Compound	Space group	Case	measured	Theory	Remark	Result
Ta2ZnGe	#47	-	-	GGA-PBE	-	density of states within about 0.2 eV of the Fermi energy 0.478 states/eV per atom; mean Fermi velocity ⟨v_F⟩ 5.096 10⁵ m/s
CdSn3O4	Pm-3m	-	-	TPSS	-	density of states within about 0.2 eV of the Fermi energy 0.118 states/eV per atom
NbMo3	Cmmm	-1% uniaxial strain along [010]	-	DFT-LDA	-	density of states within about 0.2 eV of the Fermi energy 0.520 states/eV per atom; mean Fermi velocity ⟨v_F⟩ 7.059 10⁵ m/s
Ag5CuBi2	#25	on the lattice of Ag5CuSn2	-	DFT-LDA	-	density of states within about 0.2 eV of the Fermi energy 0.273 states/eV per atom
ZrSnSe4	-	ultrathin sheet, -0.8% biaxial strain in its plane	-	revPBE	-	density of states within about 0.2 eV of the Fermi energy 0.189 states/eV per atom
CaFeO2	#123	-	-	revPBE	-	density of states within about 0.2 eV of the Fermi energy 0.449 states/eV per atom; mean Fermi velocity ⟨v_F⟩ 3.731 10⁵ m/s; spin polarisation near the Fermi level -58.11 %; largest local spin magnetic moment μ_spin 2.514 μ_B
HfMoN2	#187	+2% biaxial strain in the (0001) plane	-	GGA-PBEsol	-	density of states within about 0.2 eV of the Fermi energy 0.654 states/eV per atom
Zr2NbO6	#164	-	-	WC	-	density of states within about 0.2 eV of the Fermi energy 0.660 states/eV per atom
L12 Mg3In	-	-	-	GGA-PBE	-	density of states within about 0.2 eV of the Fermi energy 0.410 states/eV per atom; polycrystalline shear modulus in the Voigt-Reuss-Hill approximation 18.54 GPa; Hill-averaged Young's modulus 48.03 GPa; single-crystal elastic constant C11 62.86 GPa; single-crystal elastic constant C12 27.27 GPa; single-crystal elastic constant C44 19.05 GPa
MoW3	#40	-	-	GGA-PBE	doubtful	density of states within about 0.2 eV of the Fermi energy 0.423 states/eV per atom
WHfS3Se	-	ultrathin sheet	-	DFT-LDA	-	density of states within about 0.2 eV of the Fermi energy 0.549 states/eV per atom
Ti2NP	#166	-	-	r²SCAN+rVV10	-	density of states within about 0.2 eV of the Fermi energy 0.375 states/eV per atom; mean Fermi velocity ⟨v_F⟩ 2.885 10⁵ m/s
CdSn4S2Te3	#107	on the lattice of PbSn4S2Te3	-	r²SCAN	-	density of states within about 0.2 eV of the Fermi energy 0.128 states/eV per atom
HfZr3N4	#166	-2.25% uniaxial strain along [0001], other dimensions held	-	GGA-PBEsol	-	density of states within about 0.2 eV of the Fermi energy 0.294 states/eV per atom; axial stress under uniaxial loading (tensile positive) -10.47 GPa
Mo2Ru3	R-3m	-1% biaxial strain in the (10-10) plane	-	GGA-PBE	-	density of states within about 0.2 eV of the Fermi energy 1.238 states/eV per atom; elastic strain energy 4.742 meV per atom; ⟨σ_∥⟩ (tension positive) -4.992 GPa
LaMnCo	#74	+3% biaxial strain in the (001) plane, other dimensions held	-	GGA-PBE	-	density of states within about 0.2 eV of the Fermi energy 1.017 states/eV per atom; spin polarisation near the Fermi level -23.29 %; largest local spin magnetic moment μ_spin 3.028 μ_B; elastic strain energy 14.75 meV per atom; ⟨σ_∥⟩ (tension positive) 3.919 GPa
fcc K	-	-	K (Im-3m): shear modulus 0.9 GPa (Voigt-Reuss-Hill average of measured elastic constants), Young's modulus 3.4 GPa	GGA-PBEsol	-	density of states within about 0.2 eV of the Fermi energy 0.755 states/eV per atom; mean Fermi velocity ⟨v_F⟩ 8.123 10⁵ m/s; polycrystalline shear modulus in the Voigt-Reuss-Hill approximation 1.34 GPa; Hill-averaged Young's modulus 3.60 GPa; single-crystal elastic constant C11 4.32 GPa; single-crystal elastic constant C12 3.51 GPa
MoN	#186	at 10 GPa, started as wurtzite	-	PW91	-	density of states within about 0.2 eV of the Fermi energy 0.637 states/eV per atom
B2 MgSc	#221	+0.8% uniaxial strain along [110]	-	r²SCAN	-	density of states within about 0.2 eV of the Fermi energy 1.069 states/eV per atom; mean Fermi velocity ⟨v_F⟩ 3.685 10⁵ m/s; elastic strain energy 0.317 meV per atom; axial stress under uniaxial loading (tensile positive) 0.622 GPa
YZnIn	#74	+3% uniaxial strain along [010]	-	r²SCAN	-	density of states within about 0.2 eV of the Fermi energy 0.663 states/eV per atom
SrZrNi4P4	#12	at 6 GPa	-	revPBE	-	density of states within about 0.2 eV of the Fermi energy 0.318 states/eV per atom
BaPbV2Se6	#187	at 2 GPa	-	GGA-PBEsol	-	density of states within about 0.2 eV of the Fermi energy 0.801 states/eV per atom; spin polarisation near the Fermi level 73.87 %; largest local spin magnetic moment μ_spin 0.996 μ_B
CaPd5	#191	-	-	GGA-PBEsol	-	density of states within about 0.2 eV of the Fermi energy 0.880 states/eV per atom
Ni3In2	#166	+2.4% shear strain between [11-20] and [1-100]	-	GGA-PBEsol	-	density of states within about 0.2 eV of the Fermi energy 0.516 states/eV per atom
Mn2Rh3Ni3	P-4m2	-	-	DFT-LDA	-	density of states within about 0.2 eV of the Fermi energy 1.207 states/eV per atom; spin polarisation near the Fermi level 35.82 %; largest local spin magnetic moment μ_spin 2.671 μ_B
PdNi7	#12	-	-	DFT-LDA	-	density of states within about 0.2 eV of the Fermi energy 1.708 states/eV per atom; spin polarisation near the Fermi level -77.75 %; largest local spin magnetic moment μ_spin 0.649 μ_B
SnGe2	#58	-	-	GGA-PBEsol	-	density of states within about 0.2 eV of the Fermi energy 0.489 states/eV per atom
YAg	#63	-	-	PW91	-	density of states within about 0.2 eV of the Fermi energy 0.880 states/eV per atom; mean Fermi velocity ⟨v_F⟩ 3.315 10⁵ m/s
InBi	P4/nmm	+2.4% uniaxial strain along [001], other dimensions held	-	PBEsol+SOC	-	density of states within about 0.2 eV of the Fermi energy 0.188 states/eV per atom
ZrNbF6	#225	-	-	GGA-PBEsol	-	density of states within about 0.2 eV of the Fermi energy 0.974 states/eV per atom
bcc Ni	-	-	Ni (fcc, Fm-3m): ordered moment 0.6 μB (for Ni, 0 K, neutron diffraction)	DFT-LDA	-	density of states within about 0.2 eV of the Fermi energy 1.847 states/eV per atom; mean Fermi velocity ⟨v_F⟩ 2.630 10⁵ m/s; spin polarisation near the Fermi level -36.62 %; largest local spin magnetic moment μ_spin 0.389 μ_B
TaNbVN3	P3m1	-1% uniaxial strain along [1-100]	-	MS2	-	density of states within about 0.2 eV of the Fermi energy 0.081 states/eV per atom